Simulation summary

compound & space group & system & measured & functional & remark & result \\
\hline
AuCu3-type YbSn$_3$ (111) & - & 10.7 Å thick layer & - & r2SCAN+D3(BJ) & - & density of states within about 0.2 eV of the Fermi level 0.378 states/eV per atom \\
RuNi$_5$Al$_6$ & #65 & - & - & PET-OMat-S (machine-learned potential) & - & volume 12 Å³ per atom \\
In$_2$CrAlO$_6$ & #146 & - & - & MACE-MPA-0 (machine-learned potential) & - & elastic constant C44 83.54 GPa; Poisson's ratio (Hill average) 0.298 \\
La$_2$RuSi & #160 & neutral B interstitial defect (B$_{\mathrm{i}}$), 28-atom cell, μ$_i$ = μ$_i$(pure element) & - & r2SCAN+SOC & doubtful: it includes the strain energy of another functional's geometry & formation energy 0.8 eV \\
L12 Fe$_3$Ni & - & - & - & PET-OMat-S (machine-learned potential) & - & volume 10 Å³ per atom \\
LaPTe & Pnma & (010) surface, 6.0 Å film & - & HSEsol & - & work function 4.3 eV \\
UOS & P4/nmm & (100) surface, 7.5 Å film & - & PBEsol & doubtful & density of states within about 0.2 eV of the Fermi level 1.825 states/eV per atom; spin polarisation near the Fermi level 96.17 % \\
ZrMo$_2$O$_8$ & #12 & substitutional Ta impurity at the Zr site (Ta$_{\mathrm{Zr}}$), 1-in-4 replacement & - & r2SCAN+rVV10 & - & substitution energy 2.2 eV \\
Pd$_2$P & #36 & - & - & PET-MAD-S 1.6 (machine-learned potential) & - & volume 15 Å³ per atom \\
La2W2O9 & P-1 & Lu substituting for W (6-fold site), 1 in 4 & - & PBEsol & - & substitution energy 4.4 eV \\
diamond-cubic Ge & Fd-3m & Cr substituting for Ge, 1 in 54 & - & HSE06 & - & net spin moment of the cell 2 μB; largest spin moment on one atom 3.101 μB \\
Tc2P3 & - & (100) film, about 10 Å thick, with Sb for the outermost P & - & HSE06 & - & calculated band gap 0.0 eV \\
TaMnB4 & P6/mmm & neutral B-on-Mn antisite, 48-atom cell & - & r²SCAN & - & mean outward shift of the defect site's first shell of neighbours 0.000 Å; largest shift of a host atom 0.154 Å \\
β-AgAlO$_2$ & - & substitutional P impurity at the Al site (P$_{\mathrm{Al}}$), 1-in-8 replacement & undoped AgAlO2 (Pna21): band gap 2.83 eV & r²SCAN & - & calculated widest gap near the Fermi level 1.039 eV; calculated gap between filled and empty levels 0.000 eV \\
YIrO$_4$ (001) & #14 & 3.6 Å thick layer & - & r²SCAN & - & mean distance to the nearest neighbour 1.920 Å; distance between the film's outermost nuclei 3.100 Å; shortest distance between two atoms 1.821 Å \\
Ba$_{10}$Bi$_4$O$_3$ & #139 & substitutional Si impurity at the Bi site (Si$_{\mathrm{Bi}}$) (9-fold site), 1-in-8 replacement & - & HSE06 & - & density of states within about 0.4 eV of the Fermi level 0.391 states/eV per atom \\
ZrTa$_4$C$_3$ & #194 & substitutional Hf impurity at the Zr site (Hf$_{\mathrm{Zr}}$), 16.7% Hf doping & - & r2SCAN-L & - & density of states within about 0.4 eV of the Fermi level 0.502 states/eV per atom \\
Sc3Se & - & (001) film, about 8 Å thick & - & mBEEF & - & density of states within about 0.2 eV of the Fermi level 1.083 states/eV per atom \\
Li$_2$CrO$_2$F & #164 & neutral interstitial O (O$_{\mathrm{i}}$), supercell of 24 atoms & - & r2SCAN+rVV10 & not the ground state & calculated widest gap near the Fermi level 2.183 eV; calculated gap between filled and empty levels 2.183 eV \\
NiAg4Al5 & Pm & In substituting for Al (site 1 of 5), 1 in 20 & - & r2SCAN+rVV10 & - & substitution energy 0.4 eV \\
In$_4$Ga$_3$As$_2$Sb$_5$ & #1 & - & - & HSE06 & - & density of states within about 0.4 eV of the Fermi level 0.438 states/eV per atom \\
Sc2NiAl8 & P4/mmm & Ti substituting for Sc, 1 in 8 & - & rev-vdW-DF2 & - & density of states within about 0.4 eV of the Fermi level 0.340 states/eV per atom \\
Co$_2$NiPd$_2$Pt$_5$Cu$_6$ & #1 & - & - & r²SCAN & - & volume 13 Å³ per atom \\
Pt5Ag3 & Cm & neutral Pt vacancy (site 1 of 3), 32-atom cell, Pt-rich & - & PBEsol & - & formation energy 1.4 eV \\